Simulation summary

crystal & space group & experiment & method & mean atomic volume [Å³ per atom] \\
\hline
Pt2Si & P63/mmc & Pt2Si (I4/mmm): volume = 15.49 Å³/atom (diffraction) & DFT (PBEsol) & 14.6 \\
PdIn3Bi3 & I4mm & - & DFT (r2SCAN) & 26.5 \\
Ac2Sc4O8IBr & I4/mmm & - & DFT (r2SCAN) & 17.6 \\
CdSn2S3 & Cmcm & - & rev-vdW-DF2 & 23.3 \\